{"formula": "hexagonal Y3Ge5", "sg": "#190", "case": "Lu substituting for Y (LuY), 1-in-12 replacement", "xc": "HSE06", "density of states within about 0.4 eV of the Fermi level [states/eV per atom]": 0.240}
{"formula": "TaPt3Ni", "sg": "#15", "xc": "HSE12s", "computed band gap [eV]": 0.00}
{"formula": "Cr3Fe3GeAs2", "sg": "P-62m", "case": "(10-10) surface, 15.3 Å film", "xc": "PBEsol", "surface energy [J/m2]": 2.12}
{"formula": "ordered W0.875Mo0.125", "sg": "#166", "case": "neutral N interstitial (N_i), periodic cell with 32 atoms", "xc": "HSE06", "density of states within about 0.4 eV of the Fermi level [states/eV per atom]": 0.393}
{"formula": "BaLaPd2Ga2", "sg": "P-3m1", "case": "Co substituting for Pd, 1 in 8", "xc": "HSEsol", "density of states within about 0.4 eV of the Fermi level [states/eV per atom]": 0.636}
{"formula": "ordered Sn0.25Ge0.75Se0.125S0.375Te0.5", "sg": "#6", "xc": "PBEsol", "remark": "doubtful: the gap is so narrow that the bands may be inverted", "hole mass (harmonic mean over directions) [m_e]": 0.146}
{"formula": "Ca3CePd4", "sg": "P4/mmm", "xc": "PBEsol", "density of states within about 0.4 eV of the Fermi level [states/eV per atom]": 1.306, "spin polarisation near the Fermi level [%]": 36.78, "largest spin moment on one atom [μB]": 0.513}
{"formula": "Pd6Ge2Sb", "sg": "#189", "case": "(10-10) surface, film thickness 6.2 Å", "xc": "r²SCAN", "surface energy [J/m2]": 1.39}
{"formula": "Y6BiSe5", "sg": "#12", "case": "(010) surface, film thickness 12.3 Å", "xc": "r²SCAN+SOC", "density of states within about 0.2 eV of the Fermi level [states/eV per atom]": 0.430}
{"formula": "Sn5BiSe6", "sg": "#12", "case": "Al substituting for Sn (AlSn) (site 3 of 3), 1-in-20 replacement", "xc": "HSE06", "remark": "doubtful: the cells may differ in a second way, such as a distortion that only some of them made, so their differences needn't come from the stated change", "density of states within about 0.4 eV of the Fermi level [states/eV per atom]": 0.189}
{"formula": "Sr2PdNi3As4", "sg": "#115", "case": "Sb substituting for As (SbAs) (site 3 of 3), 25% Sb-doped", "xc": "HSE06", "density of states within about 0.4 eV of the Fermi level [states/eV per atom]": 0.433}
{"formula": "Pd2P", "sg": "#36", "xc": "HISS", "density of states within about 0.4 eV of the Fermi level [states/eV per atom]": 0.223}
{"formula": "ordered Hf0.25Zr0.75SSe", "sg": "#143", "case": "Sb substituting for S (SbS) (next to 1 Hf and 2 Zr), 1-in-12 replacement", "xc": "HSE06+D3(BJ)", "remark": "doubtful", "computed widest gap near the Fermi level [eV]": 0.440}
{"formula": "ordered GeS0.5Se0.25Te0.25", "sg": "#160", "xc": "HSEsol", "mean electron effective mass [m_e]": 0.26}
{"formula": "GdCo2B2", "sg": "#139", "case": "(101) surface, film thickness 9.9 Å", "xc": "r²SCAN", "remark": "doubtful", "work function [eV]": 4.83}
{"formula": "Hg2SeS", "sg": "P21/m", "xc": "PET-OMat-S+D3(BJ) (machine-learned potential)", "bulk modulus [GPa]": 22}
{"formula": "Ba4Mg4Bi2SbAsH4", "sg": "Pm", "xc": "PET-OMAD-S (machine-learned potential)", "formation energy [eV/atom]": -0.72}
{"formula": "orthorhombic dimolybdenum carbide", "case": "N substituting for C (NC), 1-in-8 replacement", "xc": "r²SCAN", "lattice constant a [Å]": 4.736, "lattice constant b [Å]": 6.052, "lattice constant c [Å]": 5.199, "mean distance from the doped site to its 6 nearest neighbours [Å]": 2.109, "change in volume per atom [%]": -0.251}
{"formula": "double perovskite Ca2ScSbO6", "case": "Bi substituting for Sb (BiSb), 1-in-4 replacement", "xc": "LDA", "remark": "doubtful: it includes the strain energy of another functional's geometry", "substitution energy [eV]": 2.95}
{"formula": "RhSb", "case": "(001)-oriented film, ~10 Å thick, outermost Sb replaced by Ge", "xc": "HSE06", "remark": "doubtful", "work function [eV]": 4.37}
{"formula": "LiZnCl3", "case": "neutral Cl vacancy (4-fold site) in a sheet, 40-atom cell", "xc": "r²SCAN", "remark": "doubtful", "electron affinity [eV]": 3.74}
{"formula": "MoV4SSe9", "sg": "#160", "case": "neutral vanadium-site vacancy (v_V) (site 4 of 4), periodic cell with 45 atoms", "xc": "PBEsol+DMFT", "largest lasting moment of a d shell in the paramagnet [μB]": 0.653, "largest instantaneous moment of a d shell [μB]": 1.911}
{"formula": "CaNbBi2O8", "sg": "Cmmm", "case": "(010) surface, 10.7 Å film", "xc": "vdW-DF-cx", "work function [eV]": 6.14}
{"formula": "YScCr2O8", "sg": "#119", "case": "(100) surface, film thickness 6.9 Å", "xc": "r²SCAN", "largest spin moment on one atom [μB]": 0.847}
{"formula": "ordered CdS0.6Se0.4", "sg": "#44", "case": "(100) surface, film thickness 8.4 Å", "xc": "r²SCAN", "surface energy [J/m2]": 0.41}
{"formula": "Cu2Ru3O8", "sg": "C2/m", "case": "(100) surface, 9.4 Å film", "xc": "r²SCAN", "work function [eV]": 5.41}
{"formula": "LaZnSi", "sg": "#194", "case": "neutral Zn-site vacancy (VZn), 24-atom cell, μi = μi(pure element)", "xc": "r²SCAN", "formation energy [eV]": 1.68}
{"formula": "NiTeO4", "sg": "#14", "case": "S substituting for O (SO) (next to 2 Ni and 1 Te), 1-in-24 replacement", "xc": "HSE06", "computed widest gap near the Fermi level [eV]": 1.754, "computed gap between filled and empty levels [eV]": 1.754, "net spin moment of the cell [μB]": 0.000, "largest spin moment on one atom [μB]": 1.762}
{"formula": "RbLiGeF6", "sg": "#149", "case": "(11-20) surface, film thickness 5.2 Å", "xc": "LDA", "ionization energy [eV]": 9.32}
{"formula": "Y3PtPd2Sn3", "sg": "#189", "xc": "HSEsol", "density of states within about 0.2 eV of the Fermi level [states/eV per atom]": 0.274}
{"formula": "LaAg4Zn", "sg": "#216", "xc": "PBEsol", "lattice constant a [Å]": 7.791}
{"formula": "MgMnGe", "sg": "#129", "xc": "r²SCAN+rVV10", "density of states within about 0.2 eV of the Fermi level [states/eV per atom]": 0.498, "spin polarisation near the Fermi level [%]": -16.47, "largest spin moment on one atom [μB]": 2.661, "experiment": "ordered moment = 2.9 μB (powder, for Mn, 2 K, neutron diffraction)"}